Calculated properties

wurtzite InP [P63mc] | GGA-PBEsol | calculated band gap: 0.39 eV; vs measured: InP (P63mc): band gap 1.42 eV (nanostructure, 300 K, photoluminescence)
orthorhombic K₂S₃ (dipotassium trisulfide) [Cmc2₁, orthorhombic] | PBE0@PBE | calculated band gap: 3.05 eV
tetragonal Ge₂SiN₄ [I4̄2d, tetragonal] | RPBE | calculated band gap: 2.30 eV
monoclinic Nb₃Mo₄ [C2/m, monoclinic] | DFT-LDA | calculated band gap: 0.00 eV
tetragonal Ti₂Mo₂CN [I4̄m2, tetragonal], (100) face, 4.2-Å-thick slab | RPBE | calculated band gap: 0.00 eV
Heusler MnCo₂Si [Fm3̄m, cubic] | PW91 | calculated band gap: 0.00 eV; vs measured: band gap 0 eV (full-Heusler, metallic, no gap)
ZrO₂ (zirconium(IV) oxide), (100) surface slab, around 9 angstroms thick, outermost zirconium swapped out for tin | GGA-PBE | calculated band gap: 0.34 eV
cubic ordered Mg₀.₇₅Zn₀.₂₅O [Pm3̄m, cubic] | GGA-PBE | calculated band gap: 2.15 eV
TaNbBi2 [Imm2] | WC | calculated band gap: 0.00 eV
monoclinic In₆TeSe₂S₃ [Cm, monoclinic], ultrathin sheet, 1-layer slab | DFT-LDA | calculated band gap: 1.46 eV
trigonal GeSi₂C₂Sn [P3m1, trigonal], (112̄0) face, 5.2-Å-thick slab | r2SCAN meta-GGA | calculated band gap: 0.00 eV
Cd2ZnSeTe2 [Imm2], (010) surface, 4.4 Å film | DFT-LDA | calculated band gap: 1.40 eV
alpha-alane (aluminum trihydride), (112̄0) face, 8.8-Å-thick slab | HSE06 hybrid DFT | calculated band gap: 3.27 eV; vs measured: bulk AlH3 (R-3c): optical gap 3.72 eV (powder, UV-vis diffuse reflectance absorption edge)
orthorhombic MgCdHgTe₃ [Imm2, orthorhombic], (010) face, 6.9-Å-thick slab | r2SCAN meta-GGA | calculated band gap: 1.65 eV
monoclinic GeSi₂N₄ [P2₁/m, monoclinic] | GGA-PBE | calculated band gap: 3.49 eV
InAlN2 [R3m], (11-20) surface, 6.6 Å film | LAK | calculated band gap: 1.41 eV; vs measured: Al0.5In0.5N (alloy, wurtzite, P63mc): optical gap 2.56 eV (film, sputtered on sapphire, degenerate n-type 10^20-10^21 cm-3, Burstein-Moss shifted)